With r²SCAN+rVV10, we obtain for a neutral vacancy on the F sublattice (V_F) (site 1 of 6) in triclinic Rh2BaF12 in P-1 (simulation box of 30 atoms) a total magnetization of the cell of 7 μB and a highest spin moment of any atom of 1.044 μB. With r2SCAN, we obtain for trigonal Ti2ScBa3O9 in P-3m1 an atomic volume of 13 Å³ per atom. Calculations on cubic copper(II) sulfide in F-43m with HSE06 yield an atomic volume of 17 Å³ per atom. In experiments on CuS (P63/mmc), the volume is 17.01 Å³/atom (diffraction). Calculations on Sb on the Cu site (Sb_Cu) in cubic CuPt7 in Fm-3m (on 1 of 4 sublattice sites) with r²SCAN+SOC (remark: doubtful) yield a D(E) averaged from about 0.4 eV below to about 0.4 eV above E_F of 1.018 states/eV per atom. Calculations on monoclinic Y4GeBiTe2 in P2/m with HSE06 yield a computed band gap E_g of 0.0 eV. With rMS-RPBEl, we obtain for Nb on the Mo site (Nb_Mo) in GaMo2C MAX phase (on 1 of 16 sublattice sites) a D(E) averaged from about 0.4 eV below to about 0.4 eV above E_F of 0.568 states/eV per atom. With PBEsol, we obtain for a neutral vacancy on the Sr sublattice (V_Sr) in trigonal Cu2SrSe2 in P-3m1 (45-atom simulation cell, with respect to the elemental phases) a formation energy E_f of 3.7 eV. With r2SCAN, we obtain for a neutral H interstitial (H_i) in rhombohedral Ni3Cu2Ge2 in R-3m (28-atom simulation cell, with respect to the elemental phases) a formation energy E_f of 0.4 eV. With GW (G0W0 from r²SCAN), we obtain for Ge substituting for Sb in K2AuSb in Cmcm (1 in 8) a computed energy separation between the highest filled and lowest empty states of 0.812 eV. Calculations on the (100) surface of TiNbMo4 in Cmmm (8.9 Å film) with r2SCAN yield a mean NN distance of 2.643 angstrom, a slab thickness between the outermost nuclei of 6.629 angstrom and a minimum atomic pair distance r_min of 2.588 angstrom. Calculations on triclinic GaAl3P2As2 in P-1 with LDA yield a CBM effective mass of 0.25 mₑ. With PBEsol, we obtain for hexagonal Pd12FeTi3 in P-6m2 a highest spin moment of any atom of 3.453 μB.